ZnBeO2 (I-42d), holes
functional: HSE06 + spin-orbit coupling
Seebeck coefficient at 300 K and a carrier concentration of 1e+18 cm⁻³: 630 μV K⁻¹
Seebeck coefficient at 300 K and a carrier concentration of 1e+19 cm⁻³: 434 μV K⁻¹
Seebeck coefficient at 300 K and a carrier concentration of 1e+20 cm⁻³: 258 μV K⁻¹
Seebeck coefficient at 300 K and a carrier concentration of 1e+21 cm⁻³: 134 μV K⁻¹

wurtzite-stannite Cu2CdGeS4 (Pmn21)
functional: r2SCAN
refractive index for polarisation parallel to the a-axis: 2.721
n (E ∥ b): 2.821
refractive index for light polarized along the c axis: 2.844

MoY2O5 (Pnma, no. 62)
functional: r2SCAN+U
rms atomic displacement of yttrium per Cartesian direction at 298 K: 0.059 Å
rms atomic displacement of molybdenum per Cartesian direction at 298 K: 0.048 Å
rms atomic displacement of oxygen per Cartesian direction at 298 K: 0.069 Å

ilmenite TiMgO3, Mg 2p3/2 core level
functional: HSE06
core-electron binding energy (CEBE) measured from the VB top: 46.42 eV

LuOBr (P4/nmm)
functional: r2SCAN+rVV10
√⟨u_c²⟩ of Lu at 298 K: 0.095 Å
root mean square atomic displacement (Lu, ⊥ c, 298 K): 0.071 Å
√⟨u_c²⟩ of O at 298 K: 0.105 Å
root mean square atomic displacement (O, ⊥ c, 298 K): 0.071 Å
√⟨u_c²⟩ of Br at 298 K: 0.103 Å
root mean square atomic displacement (Br, ⊥ c, 298 K): 0.121 Å

HgZnSeS (R3m), at 300 K
functional: r2SCAN+rVV10
force from third-order IFCs as % of that from second-order IFCs at classical thermal displacements: 24
percentage of the inverse lifetime of heat-carrying phonons due to four-phonon collisions: 36
coherence contribution to lattice thermal conductivity in percent: 5

Cd2Ba2As3 (C2/m, no. 12)
functional: r2SCAN+rVV10
rms atomic displacement of barium per Cartesian direction at 298 K: 0.101 Å
rms atomic displacement of cadmium per Cartesian direction at 298 K: 0.112 Å
rms atomic displacement of arsenic per Cartesian direction at 298 K: 0.098 Å

Rh2VSn (I4/mmm)
functional: r2SCAN
slope of ω(P) for the highest-energy phonon: 2.2 cm-1/GPa
mode Grüneisen parameter γ(ω_max): 1.86
minimum Grüneisen coefficient of vibrational modes with wavenumbers of at least 50 cm-1: 1.8
bulk modulus (K): 190 GPa

Y6SbO12 (R-3, no. 148)
functional: r2SCAN
mean onsite force constant of the yttrium atoms: 185 N/m
mean onsite force constant of the antimony atoms: 530 N/m
mean onsite force constant of the oxygen atoms: 168 N/m

AlMgYS4 (Imma, no. 74), calculated at 600 K
functional: r2SCAN
frequency at which the normalised accumulated lattice thermal conductivity for 100 nm crystallites reaches 50%: 64 cm-1
frequency at which the normalised accumulated lattice thermal conductivity for 100 nm crystallites reaches 90%: 185 cm-1

InSeS (P21/c)
functional: r2SCAN+rVV10
computed electronic band gap: 1.59 eV

SnIn2CoO6 (R3, no. 146)
functional: r2SCAN+U and HSE06
highest polar longitudinal optical phonon frequency: 651 cm-1

lisitsynite (KSi2BO6)
functional: r2SCAN
highest linear electro-optical (Pockels) coefficient: 0.26 pm/V
maximum electro-optic figure of merit n³r: 1.01 pm/V
max. EO figure of merit n³r/εr (εr parallel to the field): 0.18 pm/V

Ba4GaTaO8 (Cmmm), at 600 K
functional: r2SCAN
intragranular κ_lat along the a axis (grain size 100 nm): 2.2 W/m-K
b-axis κph within one 100 nm crystallite: 1.5 W/m-K
lattice thermal conductivity along the c axis within a single 100 nm grain: 2.1 W/m-K

chalcopyrite InLiTe2 (I-42d, no. 122)
functional: r2SCAN+rVV10 and r2SCAN
remark: signs depend on the cell's orientation
e14 coefficient: 0.06 C/m2
e36 coefficient: 0.07 C/m2

high-pressure clinoenstatite (MgSiO3) (C2/c, no. 15)
functional: r2SCAN
ε∞: 2.78
ε_ion: 4.52
refractive index n: 1.67
n_max − n_min: 0.016
below-bandgap Fresnel reflectance: 0.063
electronic polarisability: 4.49 Å³ per formula unit
measured: MgSiO3 (Pbca): electronic permittivity 2.76 (along a, 60 K, polarised infrared reflectance); MgSiO3 (enstatite): refractive index 1.66 (at 589 nm, single listed value); MgSiO3 (enstatite, Pbca): size of the birefringence 0.01 (at 589 nm)

Mg3PtO8B2 (C2/m, no. 12), free holes
functional: r2SCAN + spin-orbit coupling
Seebeck coefficient at 900 K and a carrier concentration of 1e+18 cm⁻³: 801 μV K⁻¹
Seebeck coefficient at 900 K and a carrier concentration of 1e+19 cm⁻³: 603 μV K⁻¹
Seebeck coefficient at 900 K and a carrier concentration of 1e+20 cm⁻³: 405 μV K⁻¹
Seebeck coefficient at 900 K and a carrier concentration of 1e+21 cm⁻³: 210 μV K⁻¹

BiLaO3 (R3c, no. 161)
functional: r2SCAN
static εr: 23.4

cubic In2CdS4
functional: r2SCAN
remark: without LO-TO splitting
highest optical phonon frequency at Γ: 358 cm-1
measured: highest zone-centre phonon 374 cm⁻¹ (spinel, 76 K, A1g, Raman)

zircon-type VErO4
functional: r2SCAN
ε∞: 4.01
ε_ion: 7.14
refractive index n: 2.00
n_max − n_min: 0.188
below-bandgap Fresnel reflectance: 0.111
electronic polarisability: 9.28 Å³ per formula unit

InAgTeSe (Cc, no. 9), n-type carriers
functional: HSE06 + spin-orbit coupling
Seebeck coefficient at 300 K and a carrier concentration of 1e+18 cm⁻³: -192 μV K⁻¹
Seebeck coefficient at 300 K and a carrier concentration of 1e+19 cm⁻³: -63 μV K⁻¹

BiCrTiO6 (P42nm)
functional: r2SCAN+U
√⟨u_c²⟩ of Bi at 298 K: 0.051 Å
root mean square atomic displacement (Bi, ⊥ c, 298 K): 0.061 Å
√⟨u_c²⟩ of Cr at 298 K: 0.052 Å
root mean square atomic displacement (Cr, ⊥ c, 298 K): 0.058 Å
√⟨u_c²⟩ of Ti at 298 K: 0.058 Å
root mean square atomic displacement (Ti, ⊥ c, 298 K): 0.070 Å

LaBi2O4I (P4/mmm), at 300 K
functional: r2SCAN
force from third-order IFCs as % of that from second-order IFCs at classical thermal displacements: 16
percentage of the inverse lifetime of heat-carrying phonons due to four-phonon collisions: 17
coherence contribution to lattice thermal conductivity in percent: 4

AlAgGeSe4 (I-4, no. 82), calculated at 600 K
functional: r2SCAN+rVV10
a-axis phonon thermal conductivity κph: 1.1 W/m-K
phonon thermal conductivity along b: 1.1 W/m-K
κL,c: 1.1 W/m-K